{"formula": "orthorhombic W3Ag2", "sg": "Fmmm", "case": "(010) surface plane, thickness t = 8.9 Å", "xc": "DFT (PBEsol)", "calculated electronic band gap [eV]": 0.00}
{"formula": "CdZn4S4Te", "sg": "R3m", "case": "(11-20) surface, 6.0 Å film", "xc": "DFT (PBE)", "calculated electronic band gap [eV]": 1.91}
{"formula": "monoclinic Ta6C5Si", "sg": "C2/m", "case": "(100) surface plane, thickness t = 9.7 Å", "xc": "DFT (PBE)", "calculated electronic band gap [eV]": 0.00}
{"formula": "baddeleyite-type TaNO", "case": "(010) surface plane, thickness t = 10.1 Å", "measured": "bulk TaNO (P21/c): band gap = 2.5 eV", "xc": "HSE06@PBE", "calculated electronic band gap [eV]": 1.75}
{"formula": "LiI", "case": "thin film exposing the (001) face, about 15 Å thick, with copper in place of the outermost lithium", "xc": "DFT (PBEsol)", "calculated electronic band gap [eV]": 0.61}
{"formula": "Pb3Si2GeCl18", "sg": "R32", "xc": "DFT-LDA", "calculated electronic band gap [eV]": 2.06}
{"formula": "InAlO3", "sg": "C2/m", "case": "(100) surface, 6.3 Å film", "xc": "DFT (PBE)", "calculated electronic band gap [eV]": 2.65}
{"formula": "trigonal HfSSe", "sg": "P3m1", "case": "isolated sheet, 5 ML", "xc": "PBE0@PBE", "remark": "doubtful: the k-mesh, or the interpolation on it, may be too coarse", "calculated electronic band gap [eV]": 1.99}
{"formula": "trigonal VAsBr", "sg": "P3m1", "xc": "PBE+D2", "calculated electronic band gap [eV]": 0.00}
{"formula": "monoclinic TaMoS4", "sg": "Pm", "case": "isolated sheet, number of layers: 1", "xc": "PBE+D3(BJ)", "calculated electronic band gap [eV]": 0.00}
{"formula": "tetragonal Ag2TlInI4", "sg": "I422", "xc": "DFT-LDA", "calculated electronic band gap [eV]": 0.69}
{"formula": "fluorite-type SrF2", "xc": "HSE06@PBE", "calculated electronic band gap [eV]": 8.85}
{"formula": "monoclinic GaPN2O", "sg": "Cm", "case": "(010) surface plane, thickness t = 13.2 Å", "xc": "PBE0@PBE", "calculated electronic band gap [eV]": 5.17}
{"formula": "Na4SiGeO6", "sg": "Cm", "xc": "r2SCAN meta-GGA", "calculated electronic band gap [eV]": 3.83}
{"formula": "trigonal MoSTe", "sg": "P-3m1", "case": "isolated sheet, number of layers: 1", "xc": "HSE06@PBE", "calculated electronic band gap [eV]": 1.68}
{"formula": "Bi2AlGaO6", "sg": "R3", "xc": "HSE06 hybrid DFT", "calculated electronic band gap [eV]": 4.21}
{"formula": "rhombohedral AlB3SbAs3", "sg": "R3m", "xc": "DFT (PBE)", "remark": "doubtful: the gap is so narrow that the bands may be crossed or inverted", "calculated electronic band gap [eV]": 0.13}
{"formula": "cubic BSb", "sg": "F-43m", "xc": "RPBE", "calculated electronic band gap [eV]": 0.89}
{"formula": "rhombohedral MoS2", "case": "isolated sheet, 3 ML", "xc": "DFT-LDA", "calculated electronic band gap [eV]": 0.94}
{"formula": "Cd3Zn2S3Se2", "sg": "R3m", "case": "(11-20) surface, 4.0 Å film", "xc": "r2SCAN meta-GGA", "calculated electronic band gap [eV]": 2.62}
{"formula": "NaSnP", "sg": "P63mc", "measured": "band gap = 0.95 eV (powder, diffuse reflectance)", "xc": "DFT (PBE)", "calculated electronic band gap [eV]": 0.57}
{"formula": "monoclinic CuF2", "case": "(010) surface plane, thickness t = 9.3 Å", "xc": "DFT (PBEsol)", "calculated electronic band gap [eV]": 0.00}
{"formula": "orthorhombic Sc3Cu2AuSi3", "sg": "Amm2", "xc": "DFT (PBE)", "calculated electronic band gap [eV]": 0.00}
{"formula": "trigonal Sc2AlN3", "sg": "P-3m1", "case": "(10-10) surface plane, thickness t = 10.8 Å", "xc": "DFT (PBE)", "calculated electronic band gap [eV]": 0.96}